First-principles data

CdCaBr<sub>4</sub>, atomically thin sheet by r2SCAN+D4 -> ionization potential 7.82 eV
Hf<sub>4</sub>TiZrS<sub>12</sub>, atomically thin sheet by LDA -> ionization potential 6.39 eV
Ge<sub>2</sub>SSe (space group P2<sub>1</sub>/m, monoclinic), atomically thin sheet, thickness of 2 layers by HSE06@PBE -> ionization potential 4.94 eV [experimental value: Ge2SSe (alloy, Pnma): ionisation energy = 5.6 eV (XPS)]
stishovite (SiO2) (space group P42/mnm), (001) surface, 6.7 Å film by PBEsol -> ionization potential 6.84 eV [experimental value: SiO2 (amorphous): ionisation energy = 9.4 eV]